| formula | space group | case | method | volume [Å³ per atom] | expt. |
|---|---|---|---|---|---|
| alpha-germanium(II) telluride | R3m | 0.5 GPa | DFT-PBE | 27.5 | GeTe (Fm-3m) at ambient pressure: volume 27.27 Å³/atom (diffraction) |
| HgS (mercury(II) sulfide) | Cmc2₁ | - | PET-OMAD-S (machine-learned potential) | 25.3 | HgS (F-43m): volume 25.05 Å³/atom (diffraction) |